Calculated properties

GdCuSn in P63mc, -1% uniaxial strain along [1-100] by PBEsol -> total magnetic moment per atom 2.37 μ_B/atom
Ga₃N₂P in P3m1 by PBE -> theoretical bandgap 0.00 eV
La₂Au₄AgIn in R3̄m by PBE -> ΔHf -0.65 eV per atom
ordered In₀.₅GaAl₀.₅Se₃ in R3, (0001) plane strained biaxially by +1.6% by PET-MAD-S 1.6 (machine-learned potential) -> cell volume per atom 22.7 Å3/atom
W₂RuAl₅ in P4/mmm by AM05 -> density of states N(E) averaged over approximately EF ± 0.2 eV 0.557 states/eV per atom
Cs₃HBr₂ in P6̄m2 by LDA -> B0 15 GPa
K₂Ge₂Se₅ in C2/c by PET-OMat-S (machine-learned potential) (remark: doubtful: it relaxed to a cell whose proportions differ from the given one's by over 8%) -> softest optical mode frequency at q = 0 (negative if unstable) 21.92 cm⁻¹
MnZnSSe in Cm by PBE -> theoretical bandgap 1.34 eV
face-centered tetragonal In by PBE -> density of states N(E) averaged over approximately EF ± 0.2 eV 0.458 states/eV per atom, mean magnitude of the group velocity on the Fermi surface 14.41 10⁵ m/s
TiGeO₄ in P2₁/c, under uniaxial strain of -3% in the [100] direction by HSEsol -> theoretical smallest direct gap 3.217 eV
MnFe₂Ni₉ in P4/mmm, (001) plane strained biaxially by -0.5% by PBEsol -> total magnetic moment per atom 1.18 μ_B/atom
ordered Sn₀.₁₂₅Ge₀.₈₇₅ in P3m1 by SCAN -> ΔHf 0.05 eV per atom
PbSiF₆ in R3̄, (101̄0) plane strained biaxially by -0.5% by PBEsol -> theoretical smallest direct gap 5.643 eV
TiW₇ in Cmmm by r2SCAN -> density of states N(E) averaged over approximately EF ± 0.2 eV 0.525 states/eV per atom
LiCuS in F4̄3m, under 4 GPa pressure by PBEsol (remark: doubtful) -> εs 10.3
Ba₃HfTi₂O₉ in P4/mmm by mBJ -> conduction-band effective mass 0.91 mₑ
CoAgSn₂ in Pmn2₁ by r2SCAN -> density of states N(E) averaged over approximately EF ± 0.2 eV 0.398 states/eV per atom
Cd2SO in P4/mmm by PBEsol -> ΔHf -0.65 eV per atom
NaTi₂V₆O₁₃ in P1 by PBE+U -> highest spin magnetic moment among all atomic sites 2.250 Bohr magnetons
GeF₂ in P2₁2₁2₁, (100) plane strained biaxially by +1% by HSE06@PBE -> theoretical bandgap 5.15 eV
AgNiCu₂ in P4mm by SevenNet-l3i5 (machine-learned potential) -> cell volume per atom 13.3 Å3/atom
MnSe in I4̄m2, (110) plane strained biaxially by -2.4% by WC -> highest spin magnetic moment among all atomic sites 3.884 Bohr magnetons, elastic strain energy 3.221 meV atom⁻¹, average in-plane stress (tensile positive) -0.827 GPa
InAlP2 in Pmc21 by PBEsol -> εs 11.9
α-Si₃N₄, under uniaxial strain of +1% in the [11̄00] direction by PBEsol -> cell volume per atom 10.6 Å3/atom [measured: unstrained Si3N4 (P31c): volume = 10.49 Å³/atom (diffraction)]
InGaScAlO₆ in R3, [0001] axis strained by +1%, remaining dimensions unchanged by PBEsol (remark: doubtful) -> harmonic mean of the directional hole effective masses 2.518 mₑ
Mo₂NbN₃ in P6̄, under uniaxial strain of +1.5% in the [0001] direction by r2SCAN -> cell volume per atom 11.1 Å3/atom
ordered Sn₀.₂₅Si₀.₇₅ in P3̄m1, (101̄0) plane strained biaxially by -1.5% by PBE0 -> theoretical bandgap 0.00 eV
TiCu₃O₄ in P2/m, under 4.5 GPa pressure by LAK -> total magnetic moment per atom 0.12 μ_B/atom
anatase HfO₂ by HSE06@PBE -> theoretical bandgap 6.28 eV [measured: HfO2 (phase not stated): band gap = 5.9 eV]
ZrTa₂W₃C₆ in Cm, [010] axis strained by +1.6%, remaining dimensions unchanged by PBE -> mean nearest-neighbour distance 2.174 Å, shortest bond length from C to its first coordination sphere 2.100 Å, longest C bond length in the first coordination shell 2.359 Å
TaNbO₅ in I4mm, under 4 GPa pressure by WC -> conduction-band effective mass 0.37 mₑ
AuGaS₂ in P4/nmm by PBE (remark: doubtful) -> density of states N(E) averaged over approximately EF ± 0.2 eV 0.243 states/eV per atom